Calculated properties

copper(II) metavanadate in P-1, uniaxial [001] strain of +0.5% by PBEsol → maximum atom-resolved spin moment 0.562 μ_B, strain energy 0.053 meV per atom, applied uniaxial stress (σ > 0 for tension) 0.279 GPa; vs measured: CuV2O6 (P-1): ordered moment 0.72 μB (for Cu, assuming one of two possible magnetic structures, extrapolated to 0 K, by neutron diffraction, on a powder)